## Ta3C2N (space group No. 155)
r2SCAN results
atomic volume: 11.2 Å3/atom

## rutile-type ZrO2 (space group P42/mnm)
PBEsol results
atomic volume: 12.6 Å3/atom
experimental value: ZrO2 (P21/c): volume = 11.73 Å³/atom (298 K, diffraction)

## ordered AlAs0.25P0.75 (space group No. 215)
PBEsol results
atomic volume: 21.0 Å3/atom

## antifluorite dimagnesium plumbide
SevenNet-0 (machine-learned potential) results
atomic volume: 27.7 Å3/atom
experimental value: volume = 26.62 Å³/atom (diffraction)

## MgZn5O6 (space group No. 115)
MACE-MPA-0+D3(BJ) (machine-learned potential) results
atomic volume: 14.9 Å3/atom

## defect chalcopyrite zinc aluminum selenide
MACE-MPA-0 (machine-learned potential) results
atomic volume: 24.9 Å3/atom
experimental value: volume = 23.58 Å³/atom (diffraction)

## hexagonal GeSb2Te4 (space group R-3m)
PBE results
atomic volume: 30.4 Å3/atom

## fcc platinum
PBE results
atomic volume: 15.6 Å3/atom
experimental value: volume = 15.08 Å³/atom (diffraction)

## CdAs2 (space group I4122)
MS2 results
atomic volume: 24.8 Å3/atom

## In3PAs2 (space group No. 44)
PBE results
atomic volume: 28.5 Å3/atom

## ordered Hf0.5Ti0.5Br0.5Cl3.5 (space group No. 1)
PET-MAD-S 1.6+D3(BJ) (machine-learned potential) results
atomic volume: 26.7 Å3/atom

## Lu2TaNbO8 (space group I-4m2)
MACE-MPA-0 (machine-learned potential) results
atomic volume: 14.4 Å3/atom